Simulation summary

We ran SevenNet-l3i5 (machine-learned potential) on orthorhombic ordered Sc0.25Ga0.5Al0.25N in Pmm2 and found that its lowest optical phonon at the zone centre (negative if imaginary) is 130.9 cm⁻¹.

We ran DFT-PBEsol on La2InSn3Al4 in Amm2 (on the lattice of La2InGa3Al4) and found that its calculated band gap is 0.00 eV.

We ran DFT-r2SCAN on hexagonal molybdenum dinitride in P63/mmc (at 20 GPa) (remark: without LO-TO splitting) and found that its highest zone-center phonon is 1226 cm⁻¹.

When NbAgCo4 in F-43m is calculated with WC (remark: doubtful), the magnetic moment is 0.47 μB per atom.

When hexagonal Zn4AuZr in P6/mmm is calculated with DFT-HSE06, the lowest optical phonon at the zone centre (negative if imaginary) is 63.08 cm⁻¹.

When orthorhombic AlPt4Ti in Cmmm (+3% biaxial strain in the (001) plane, other dimensions held) is calculated with PET-MAD-S 1.6 (machine-learned potential), the lowest optical phonon at the zone centre (negative if imaginary) is 46.62 cm⁻¹.

When triclinic BiSbNb2O8 in P-1 is calculated with DFT-PBEsol, the bulk modulus is 74 GPa.

We ran mBEEF on rhombohedral CdPSe3 in R-3 (remark: doubtful: it includes the strain energy of another functional's geometry) and found that its formation energy is -0.33 eV per atom.

When Sc2RuCo3 in R-3m is calculated with vdW-DF (remark: doubtful: it includes the strain energy of another functional's geometry), the formation energy is -0.39 eV per atom.

We ran DFT-r2SCAN on monoclinic HgAu2SiS2Se2 in C2 (on the lattice of Ag2HgSiS2Se2) (remark: without LO-TO splitting) and found that its highest zone-center phonon is 474 cm⁻¹.

We ran DFT-HSE06 on rhombohedral ordered AlAs0.2Sb0.8 in R3m (at 2 GPa) and found that its calculated smallest direct gap is 1.153 eV.

When Na2ScO6I in R-3 is calculated with SOGGA, the electron effective mass is 0.72 electron masses.

We ran rVV10 on cubic Ni3Sb in Pm-3m and found that its calculated band gap is 0.00 eV.

When tetragonal Ir4Nb in I4/m is calculated with DFT-PBEsol, the lowest optical phonon at the zone centre (negative if imaginary) is 113.0 cm⁻¹.

When cubic InLuRbFrI6 in F-43m is calculated with LDA (VWN), the hole mass (harmonic mean over directions) is 0.491 m_e.

We ran AM05 on orthorhombic ordered PbMgS1.5Se0.5 in Pmm2 and found that its volume is 29.4 Å³ per atom.

When rhombohedral Cd3Sn2STe4 in R3m is calculated with DFT-PBEsol, the formation energy is -0.26 eV per atom.

We ran PET-OMat-S (machine-learned potential) on orthorhombic WSi5C6 in C222 and found that its shear modulus (Hill average) is 121.3 GPa, its Young's modulus (Hill average) is 302.5 GPa, its Poisson's ratio (Hill average) is 0.247, its longitudinal speed of sound in a polycrystal is 8.515 km/s, its transverse speed of sound in a polycrystal is 4.933 km/s and its elastic Debye temperature is 732.8 K.

We ran DFT-HSE06 on monoclinic SnGe2Pb2 in Cm and found that its calculated band gap is 0.00 eV.

Experiment gives unstrained ZnTe (F-43m) a volume of 28.22 Å³/atom (diffraction). When ZnTe in F-43m (+1.2% uniaxial strain along [110]) is calculated with DFT-r2SCAN, the volume is 28.7 Å³ per atom.

In experiments on Al2GaN3 (alloy, P63mc), the band gap is 4.87 eV (film, optical transmittance and reflectance). When tetragonal Al2GaN3 in I4/mmm (+1.6% biaxial strain in the (001) plane) is calculated with DFT-HSE06, the calculated smallest direct gap is 4.628 eV.

When trigonal Ga6Se5S in P3m1 (+0.8% uniaxial strain along [1-100]) is calculated with PET-OMAD-S+D3(BJ) (machine-learned potential), the energy relative to the unstrained cell is 0.417 meV/atom and the uniaxial stress, positive in tension is 0.715 GPa.

When monoclinic SnSr2O2SeS in Cm (+1% biaxial strain in the (100) plane) is calculated with DFT-PBEsol, the energy relative to the unstrained cell is 1.403 meV/atom and the mean in-plane stress, positive in tension is 1.087 GPa.

When orthorhombic TaSr2NO3 in Cmcm is calculated with evGW0@PBEsol, the calculated smallest direct gap is 2.131 eV.

When 1T-HfTe2 in P-3m1 (at 0.5 GPa) is calculated with rVV10, the lowest optical phonon at the zone centre (negative if imaginary) is 86.34 cm⁻¹.

When monoclinic MgO4 in P2/m is calculated with r²SCAN+D3(BJ), the density of states within about 0.2 eV of the Fermi level is 0.509 states/eV per atom.

When cubic AlY3O in Pm-3m is calculated with WC, the volume is 20.6 Å³ per atom.

We ran MACE-MPA-0 (machine-learned potential) on triclinic ordered BaSi0.25Ge0.75O3 in P1 and found that its shear modulus (Hill average) is 24.89 GPa, its Young's modulus (Hill average) is 63.77 GPa, its highest zone-centre vibration of the computed cell is 950.5 cm⁻¹, its energy of mixing from BaSiO3 and BaGeO3 in the P212121 structure is 1.943 meV/atom, its Poisson's ratio (Hill average) is 0.281 and its longitudinal speed of sound in a polycrystal is 4.184 km/s.

We ran DFT-PBEsol on MoW2N6 in C222 (at 1 GPa) (remark: without LO-TO splitting) and found that its highest zone-center phonon is 1182 cm⁻¹.

We ran DFT-HSE06 on tetragonal PdAg2Cu in I4/mmm and found that its volume is 15.6 Å³ per atom.

We ran DFT-r2SCAN on hexagonal Mo2ZrN3 in P-6m2 (on the lattice of ZrNb2N3) and found that its mean distance to the nearest neighbour is 2.193 Å and its mean distance from the Mo site to its 6 nearest neighbours is 2.186 Å.

We ran optPBE-vdW on tetragonal Al4HgIn3Zn4 in I4mm and found that its formation energy is 0.05 eV per atom.